{"formula": "cubic EuB6 (europium boride)", "sg": "Pm-3m", "xc": "HSE06+D3", "atomic volume [A^3/atom]": 10, "lab value": "volume = 10.51 Å³/atom (diffraction)"}
{"formula": "SnTi2C MAX phase", "sg": "P63/mmc", "xc": "r²SCAN", "atomic volume [A^3/atom]": 15}